Simulation summary

1. PbBi2HfO6 [R3]: HSE06 hybrid DFT (remark: doubtful: two programs disagree under PBEsol) lattice constant c 15.12 Å, mean distance from the Pb site to its 6 nearest neighbours 2.545 Å
2. CdNiCe [P-62m]: r2SCAN meta-GGA formation energy -0.26 eV per atom
3. Mg5Hg2Se3Te4 [R3m]: r2SCAN meta-GGA calculated band gap 0.86 eV
4. LaSr5N4 [C2/m]: PET-MAD-S 1.6 (machine-learned potential) volume 23.8 Å³ per atom
5. ReTi2S3Se3 [Cm]: r²SCAN+rVV10 density 5.677 g/cm³, mean distance to the nearest neighbour 2.449 Å, lattice constant a 12.72 Å, lattice constant b 3.299 Å, lattice constant c 9.956 Å, β of the conventional cell 120.5 °
6. AgBSe2 [C2/c]: v2-sregTM (remark: doubtful) mean electron effective mass 0.45 electron masses
7. Rh3TaB [Pm-3m], same cell size and shape as HfRh3B: PET-MAD-S 1.6 (machine-learned potential) shear modulus (Hill average) 82.63 GPa, Young's modulus (Hill average) 218.4 GPa, elastic constant C11 406.9 GPa, elastic constant C12 102.3 GPa, elastic constant C44 53.49 GPa, Poisson's ratio (Hill average) 0.321
8. Sc4SbS2 [Cmcm], -1.5% biaxial strain in the (001) plane: PET-OMAD-S (machine-learned potential) energy relative to the unstrained cell 3.961 meV/atom, mean in-plane stress, positive in tension -2.158 GPa
9. IrBa6O [P-31m]: DFT-LDA calculated band gap 0.00 eV
10. SnGe5 [Cm]: r2SCAN meta-GGA (remark: doubtful: the cell may not be fully relaxed) lattice constant a 15.34 Å, lattice constant b 4.104 Å, lattice constant c 9.826 Å, density 5.381 g/cm³, mean distance to the nearest neighbour 2.489 Å, shortest distance from Ge to its first shell of neighbours 2.435 Å
11. AlCu2 [I4/mmm]: DFT (PBEsol) elastic constant C13 118.5 GPa, elastic constant C33 216.6 GPa, elastic constant C44 106.8 GPa, Poisson's ratio (Hill average) 0.363
12. Co5CuTi6 [Cmmm], +2% biaxial strain in the (100) plane: EAM (force field) energy relative to the unstrained cell 7.622 meV/atom, mean in-plane stress, positive in tension 4.091 GPa
13. Zr4Si4Te2SeS [Ama2]: r2SCAN meta-GGA density of states within about 0.4 eV of the Fermi level 0.170 states/eV per atom
14. PbSnSeTe [P2/m]: DFT (PBEsol) volume 30.0 Å³ per atom
15. Al3Cu5Pt4 [P3m1], same cell size and shape as Ag4Cu5Al3: r²SCAN+rVV10 density of states within about 0.4 eV of the Fermi level 0.331 states/eV per atom
16. RuPt2Ni2Ga5 [P4mm], at 6 GPa: HSE06 hybrid DFT density of states within about 0.2 eV of the Fermi level 0.241 states/eV per atom
17. C6H14N4O4S2 [P-1]: rVV10 formation energy -0.44 eV per atom
18. chalcopyrite BeCN2: HSE03 calculated band gap 4.93 eV
19. TaY3Se7 [Cmcm]: DFT (PBEsol) calculated smallest direct gap 0.362 eV
20. Cu4IrTi [F-43m], +2.4% (001) biaxial strain: DFT-LDA density of states within about 0.2 eV of the Fermi level 0.813 states/eV per atom, energy relative to the unstrained cell 15.25 meV/atom, mean in-plane stress, positive in tension 8.221 GPa
21. Zn5Cd3S6Te2 [P3m1]: HISS+SOC calculated smallest direct gap 1.240 eV, hole mass (harmonic mean over directions) 0.306 m_e
22. Cu2Mo5 [C2/m]: PET-OMat-S (machine-learned potential) volume 14.9 Å³ per atom
23. TiC [P6_3/mmc], under 4 GPa: BLYP volume 10.9 Å³ per atom [experiment: TiC (Fm-3m) at ambient pressure: volume 10.13 Å³/atom (diffraction)]
24. Cd5S3Se2 [Immm], sheared by +2.25% between the [001] and [100] axes: HSE06 hybrid DFT mean distance to the nearest neighbour 2.715 Å, shortest distance from Cd to its first shell of neighbours 2.692 Å, longest distance from Cd to its first shell of neighbours 2.901 Å
25. Al4GaP4As [R3m], sheared by +3.6% between the [0001] and [11-20] axes: revPBE0 calculated smallest direct gap 3.477 eV, median energy of the optical transitions 6.404 eV
26. K2TeAt6 [I4/m]: DFT (PBEsol) volume 43.1 Å³ per atom
27. NpP [Fm-3m]: PBEsol+SOC largest spin moment on one atom 2.820 μB, largest orbital moment on one atom, in size 3.337 μB [experiment: ordered moment 2.2 μB (for Np)]
28. K2CdGeO4 [I-4]: DFT (PBEsol) elastic constant C33 42.73 GPa, elastic constant C44 26.37 GPa, Poisson's ratio (Hill average) 0.363, longitudinal speed of sound in a polycrystal 4.145 km/s, transverse speed of sound in a polycrystal 1.922 km/s, elastic Debye temperature 252.5 K
29. Pt2LaSrP2 [P-3m1], -2% (0001) biaxial strain: MS-PBEl volume 21.2 Å³ per atom
30. FeNi9Zn2 [P4/mmm], -2% biaxial strain in the (001) plane: PET-OMat-S (machine-learned potential) energy relative to the unstrained cell 6.100 meV/atom, mean in-plane stress, positive in tension -4.610 GPa
31. PtHfSr2O6 [Fm-3m]: WC volume 13.0 Å³ per atom
32. Pb4Au4Sr3Ba [C2/m]: r2SCAN meta-GGA volume 29.7 Å³ per atom